Calculated properties

With MACE-MPA-0 (machine-learned potential), we obtain for ScAgLiAl intermetallic in F4̄3m, cubic a volume of 17.2 Å³ per atom.
With PBEsol, we obtain for SnGe5SeTe5 in Pm (remark: doubtful: the gap is so narrow that the bands may be inverted) a hole conductivity effective mass (directional harmonic mean) of 0.085 m_e.
With LDA, we obtain for KMoOsO₆ (potassium molybdenum osmium oxide) in P312, trigonal a net spin moment of 0.17 Bohr magnetons per atom.
Calculations on lutetium polonide (LuPo) in Fm3̄m, cubic with vdW-DF (remark: without LO-TO splitting) yield a highest optical phonon frequency at Γ of 104 cm⁻¹.
Calculations on B2PAs in I-42d (+0.8% uniaxial strain along [001]) with optB88-vdW yield a theoretical E_g (direct) of 1.586 eV.
With MACE-MPA-0 (machine-learned potential), we obtain for Au5GaP in P4/mmm a volume of 18.3 Å³ per atom.
With GW (G₀W₀@HSE06), we obtain for InSnS3 in C2/m (on the lattice of InGeS3) a theoretical E_g (direct) of 2.403 eV.
Experimentally, CdS (P63mc) has a volume of 25.12 Å³/atom (diffraction). Calculations on wurtzite cadmium sulphide in P6₃mc, hexagonal with MS-B86bl yield a volume of 26.1 Å³ per atom.
With r2SCAN, we obtain for RbGeO in I4/mmm, tetragonal a unit cell dimension a of 4.064 angstrom, a c-axis length of 19.27 angstrom, a theoretical density of 3.633 g/cm³ and a mean nearest-neighbour (NN) spacing of 2.141 angstrom.
With SevenNet-l3i5 (machine-learned potential), we obtain for Co₄Pd₃ intermetallic in R3̄m, rhombohedral a compression modulus of 153 GPa.
Calculations on Cd₂TaN₃ (cadmium tantalum nitride) in C2/m, monoclinic (uniaxial strain ε = +0.8% along [100]) with mBJ yield a theoretical E_g (direct) of 2.201 eV.
Calculations on Ru₂PtNiAl₄ intermetallic in P4mm, tetragonal with MACE-MPA-0 (machine-learned potential) yield an elastic stiffness constant C44 of 99.32 GPa, a polycrystalline Poisson's ratio ν (Hill average) of 0.296, a polycrystalline P-wave velocity of 5.956 km/s, a transverse sound velocity v_t of the polycrystalline aggregate of 3.206 km/s and a Debye temperature Θ_D from the average sound velocity of 448.2 K.
Calculations on Tl₂MnF₆ (thallium manganese fluoride) in P3̄m1, trigonal with r2SCAN (remark: without LO-TO splitting) yield a highest optical phonon frequency at Γ of 593 cm⁻¹.
Calculations on W₄Se₅S₃ in Cm, monoclinic with GFN1-xTB (tight binding) yield a theoretical energy gap of 1.88 eV.
When C26H16 (P-1) at ambient pressure is measured, the volume is 9.28 Å³/atom (123 K, diffraction). With r2SCAN+D3(BJ), we obtain for C₂₆H₁₆ in P1̄, triclinic (at 1.5 GPa) a volume of 8.1 Å³ per atom.
With r2SCAN, we obtain for Cu4Ag2Al9 in C2 a N(E) within ~0.4 eV of E_F of 0.294 states/eV per atom.
Calculations on C₂H₆N₁₀S₂ in P1̄, triclinic with HSE06+BSE yield a binding energy E_b of the lowest-energy direct exciton of 1.343 eV and a lowest optically allowed excitonic transition energy of 2.174 eV.
Calculations on Zn₂Cd₂S₃Se in Pmm2, orthorhombic with PBEsol yield an extinction coefficient κ (λ = 193 nm) of 1.789.
With MACE-MPA-0 (machine-learned potential), we obtain for Cd3Ag2Zn in Cmmm (remark: without LO-TO splitting) a highest optical phonon frequency at Γ of 127 cm⁻¹.
Experiment gives ZnP2 (phase not stated) a formation enthalpy of -24.3 kcal/mol, or -0.351 eV/atom (298 K). With HSE06, we obtain for ZnP2 in Pna21 a heat of formation of -0.31 eV atom⁻¹.
With rev-vdW-DF2, we obtain for B₄N₂PSb in R3m, rhombohedral a N(E) within ~0.2 eV of E_F of 0.156 states/eV per atom.
With PBEsol, we obtain for In2AlN2As in P3m1 (+2% biaxial strain in the (0001) plane) (remark: doubtful) a strain energy E_s of 7.389 meV atom⁻¹.
Experimentally, unstrained SiO2 (P42/mnm) has an optical gap of 8.75 eV (single crystal, 290 K, optical absorption threshold). With HSE06, we obtain for high quartz (silicon dioxide) (uniaxial strain ε = +2.4% along [0001]) a theoretical E_g (direct) of 7.569 eV, a strain energy E_s of 2.704 meV atom⁻¹ and a σ_uniaxial (tensile > 0) of 2.722 GPa.
Calculations on MnIrCoPb intermetallic in F4̄3m, cubic with PBEsol+SOC yield a N(E) within ~0.2 eV of E_F of 0.342 states/eV per atom, a largest atomic spin magnetic moment of 3.495 μ_B and a maximum on-site orbital magnetic moment (absolute value) of 0.057 μ_B.
Calculations on NbPt₂ intermetallic in Fd3̄m, cubic with r2SCAN yield a compression modulus of 259 GPa.
With HSE06, we obtain for IrIn₄ intermetallic in Im3̄m, cubic (in the FeIn₄ lattice) a compression modulus of 121 GPa.
Calculations on Mo₅V₃ intermetallic in Cmmm, orthorhombic with r2SCAN yield a volume of 14.7 Å³ per atom.
Calculations on Fr₂AsOF₅ in I4mm, tetragonal (uniaxial ε_[110] = -2.4%, ε_⊥ = 0) with LDA yield a theoretical energy gap of 3.16 eV.
With SevenNet-l3i5 (machine-learned potential), we obtain for Sr₆SiGeO₂ in P4/mmm, tetragonal a Hill shear modulus of 23.30 GPa, a modulus of elasticity (Hill average) of 58.23 GPa, an elastic stiffness constant C11 of 73.82 GPa, an elastic stiffness constant C12 of 21.09 GPa, an elastic stiffness constant C13 of 21.14 GPa and an elastic stiffness constant C33 of 74.13 GPa.
With PET-MAD-S 1.6 (machine-learned potential), we obtain for ZrVW intermetallic in Imma, orthorhombic (uniaxial strain ε = -1.2% along [001]) a volume of 17.6 Å³ per atom.
With HSE06+BSE, we obtain for KO in Cmce (+0.75% uniaxial strain along [100]) a binding energy E_b of the lowest-energy direct exciton of 2.569 eV and a lowest optically allowed excitonic transition energy of 3.147 eV.
Calculations on PbRhO₃ (lead rhodium oxide) in P6₃/mmc, hexagonal with WC yield a heat of formation of -0.75 eV atom⁻¹.